Calculated properties

LaBiGeO6 (P312) / HSE / calculated E_g 3.60 eV
ordered GeSe0.2S0.8 (C2/m) / HSEsol / calculated E_g 0.00 eV
Zr4Nb2C5As (P63/mmc) / r²SCAN / calculated E_g 0.00 eV
Cs3Ta2As4O12Cl (P-1) / evGW0 / calculated E_g 5.65 eV
RbBa2AgHg2Se2S2F2 (C2/m) / r²SCAN / calculated E_g 0.87 eV
rock-salt TlCl (Fm-3m) / HSE / calculated E_g 3.03 eV [experiment: TlCl (Pm-3m): band gap 3.2 eV (single crystal, luminescence excitation spectra)]
K2NiSb2 (Cmcm) / HSE / calculated E_g 1.11 eV
Na8GaAl4HSi6BO26F (P1) / HSE / calculated E_g 4.99 eV
Li2CaLuMgAlN4 (P21/c) / PBE0 / calculated E_g 3.58 eV
Ti2BN (P63/mmc) / r²SCAN / calculated E_g 0.00 eV
GdLu7Mo12O48 (P1) / HSE / calculated E_g 5.00 eV
LiAgB2S4 (I-4) / HSE / calculated E_g 3.03 eV